Calculated properties

[PBE] monoclinic Cu₃Fe₃Se₄ [Cm]: density of states N(E) averaged over approximately E_F ± 0.2 eV = 0.665 states/eV per atom, spin polarisation near the Fermi level = -30.22 %, highest spin moment of any atom = 2.279 μB
[PBE] L10 IrV, +1.5% biaxial strain in the (001) plane: density of states N(E) averaged over approximately E_F ± 0.2 eV = 1.151 states/eV per atom, average v_F = 3.981 10⁵ m/s, half-trace of the in-plane stress tensor (compression negative) = 5.040 GPa
[PBEsol] tetragonal Al₄CuCo [P4/mmm]: density of states N(E) averaged over approximately E_F ± 0.2 eV = 0.509 states/eV per atom
[rev-vdW-DF2] B2Al2N3P [Pmm2]: density of states N(E) averaged over approximately E_F ± 0.2 eV = 0.177 states/eV per atom
[r²SCAN] CsCl-type ruthenium aluminide, at 6 GPa: density of states N(E) averaged over approximately E_F ± 0.2 eV = 0.735 states/eV per atom, average v_F = 5.942 10⁵ m/s, T_m = 2918 K; vs measured: RuAl (Pm-3m) at ambient pressure: melting point = 2050 °C, or 2323 K
[AM05] monoclinic TaSi₃C₄ [Cm]: density of states N(E) averaged over approximately E_F ± 0.2 eV = 0.220 states/eV per atom
[r²SCAN] hexagonal chromium arsenide [P6₃/mmc]: density of states N(E) averaged over approximately E_F ± 0.2 eV = 0.493 states/eV per atom, average v_F = 4.300 10⁵ m/s, spin polarisation near the Fermi level = 62.26 %, highest spin moment of any atom = 3.108 μB; vs measured: CrAs (Pnma): ordered moment = 1.7 μB (for Cr, by neutron diffraction)
[PBE] hexagonal niobium indium carbide [P6₃/mmc], on the lattice of Hf2InC: density of states N(E) averaged over approximately E_F ± 0.2 eV = 0.536 states/eV per atom
[TPSS] hexagonal SnCdHf₄C₂ [P6̄m2]: density of states N(E) averaged over approximately E_F ± 0.2 eV = 0.333 states/eV per atom
[PBE] rhombohedral ordered Ta₀.₅Nb₀.₅C [R3̄m], +3% uniaxial strain along [11-20], other dimensions held: density of states N(E) averaged over approximately E_F ± 0.2 eV = 0.352 states/eV per atom, average v_F = 7.232 10⁵ m/s, E(ε) − E(0) = 17.83 meV per atom, uniaxial stress σ (positive in tension) = 16.36 GPa
[r²SCAN] fcc iron [Fm3̄m]: density of states N(E) averaged over approximately E_F ± 0.2 eV = 0.812 states/eV per atom, average v_F = 4.362 10⁵ m/s, spin polarisation near the Fermi level = -68.29 %, highest spin moment of any atom = 2.874 μB; vs measured: ordered moment = 0.7 μB (fcc, for Fe, metastable fcc phase)
[PBEsol+SOC] monoclinic ordered TiSi₀.₇₅Ge₀.₂₅ [P2/m]: density of states N(E) averaged over approximately E_F ± 0.2 eV = 0.537 states/eV per atom
[PBE] rhombohedral Al₂Cu₅Ag [R3̄m]: density of states N(E) averaged over approximately E_F ± 0.2 eV = 0.276 states/eV per atom
[WC] rhombohedral PbSiGe₂ [R3m]: density of states N(E) averaged over approximately E_F ± 0.2 eV = 0.164 states/eV per atom, average v_F = 6.181 10⁵ m/s
[PBEsol] rhombohedral InPd [R3̄m]: density of states N(E) averaged over approximately E_F ± 0.2 eV = 0.383 states/eV per atom, average v_F = 8.369 10⁵ m/s
[r²SCAN] Ti4VCN4 [Immm], +1.6% biaxial strain in the (001) plane: density of states N(E) averaged over approximately E_F ± 0.2 eV = 0.489 states/eV per atom, E(ε) − E(0) = 8.951 meV per atom, half-trace of the in-plane stress tensor (compression negative) = 9.463 GPa
[PBEsol] rhombohedral PbSi₃ [R3m]: density of states N(E) averaged over approximately E_F ± 0.2 eV = 0.122 states/eV per atom
[PBE] monoclinic ordered Sn₀.₅Ge₀.₅ [Cm], -0.5% biaxial strain in the (001) plane: density of states N(E) averaged over approximately E_F ± 0.2 eV = 0.430 states/eV per atom, E(ε) − E(0) = 0.486 meV per atom, half-trace of the in-plane stress tensor (compression negative) = -0.520 GPa
[PBEsol] Ni2MnGa [Fm-3m], +1.5% biaxial strain in the (111) plane: density of states N(E) averaged over approximately E_F ± 0.2 eV = 0.687 states/eV per atom, average v_F = 4.197 10⁵ m/s, spin polarisation near the Fermi level = -31.71 %, highest spin moment of any atom = 3.218 μB, E(ε) − E(0) = 6.260 meV per atom, half-trace of the in-plane stress tensor (compression negative) = 5.531 GPa; vs measured: unstrained Ni2MnGa (L2_1, Fm-3m): ordered moment = 2.74 μB (for Mn, extrapolated to 0 K, polarised neutron scattering)
[PBEsol] trigonal AlNbN₂ [P3̄m1], -2.4% biaxial strain in the (0001) plane: density of states N(E) averaged over approximately E_F ± 0.2 eV = 0.229 states/eV per atom
[r²SCAN] epsilon-tantalum nitride [P6̄2m], +3% biaxial strain in the (0001) plane (remark: doubtful): density of states N(E) averaged over approximately E_F ± 0.2 eV = 0.091 states/eV per atom
[PBE] cubic tungsten triselenide [Pm3̄m]: density of states N(E) averaged over approximately E_F ± 0.2 eV = 0.719 states/eV per atom, average v_F = 5.646 10⁵ m/s, modulus of rigidity (Hill average) = 30.09 GPa, Young's modulus E in the Hill approximation = 79.84 GPa, single-crystal elastic constant C11 = 169.8 GPa, single-crystal elastic constant C12 = 30.18 GPa
[PBEsol] AuNiPdSn [P3m1]: density of states N(E) averaged over approximately E_F ± 0.2 eV = 0.505 states/eV per atom, average v_F = 4.808 10⁵ m/s
[PBE] orthorhombic Zn₂CuNi [Pmmm], +2.4% biaxial strain in the (010) plane: density of states N(E) averaged over approximately E_F ± 0.2 eV = 0.411 states/eV per atom, average v_F = 6.686 10⁵ m/s, E(ε) − E(0) = 2.543 meV per atom, half-trace of the in-plane stress tensor (compression negative) = 0.874 GPa